Computed values

With r2SCANh, we obtain for NiPtZr2Ge2 [P-4m2] a calculated direct gap Eg,dir of 1.249 eV. With PET-OMat-S (machine-learned potential), we obtain for ordered InAs0.5Sb0.5 [Pmn21] a Hill shear modulus of 22.02 GPa, an E_Hill of 56.28 GPa, a Voigt-Reuss-Hill Poisson ratio ν_VRH of 0.278, a hardness (Vickers, empirical estimate) of 3.325 GPa, a polycrystalline longitudinal elastic wave velocity vl of 3.651 km/s and a transverse acoustic velocity vT in polycrystalline form of 2.025 km/s. Calculations on Ga2NbTi [Pmmm] (-1.5% (001) biaxial strain) with DFT-PBEsol yield an average DOS within approximately ±0.2 eV of the Fermi level of 0.484 states/eV per atom, an average Fermi velocity of 4.845 10⁵ m/s and an E(ε) − E(0) of 6.657 meV atom⁻¹. With DFT-PBEsol, we obtain for ZrGeO4 [P-4m2] (under 6 GPa pressure) an atomic volume of 10.2 Å³ per atom. As measured, ZrGeO4 (I41/a) at ambient pressure has a volume of 10.41 Å³/atom (diffraction). With DFT-PBE, we obtain for ordered Hf0.5Ti0.5O2 [P2/c] (uniaxial strain ε = -0.5% along [001]) (remark: doubtful) a directional harmonic mean hole mass ⟨1/mh*⟩⁻¹ of 1.880 mₑ. With DFT-PBE, we obtain for Ta2Nb4CN2 [C2] (+1% uniaxial strain along [001], other dimensions held) an average DOS within approximately ±0.2 eV of the Fermi level of 0.337 states/eV per atom, an E(ε) − E(0) of 1.760 meV atom⁻¹ and a uniaxial normal stress (compression negative) of 4.380 GPa. With DFT-PBE, we obtain for an atomically thin sheet of Bi2Te3 (under an in-plane biaxial strain of +2%) (remark: without LO-TO splitting) a highest optical phonon frequency at Γ of 134 cm^-1. Calculations on LaAgNCl [R3m] (+3% (0001) biaxial strain) with WC yield an E(ε) − E(0) of 14.46 meV atom⁻¹ and a mean in-plane stress σ∥ (positive = tensile) of 3.869 GPa.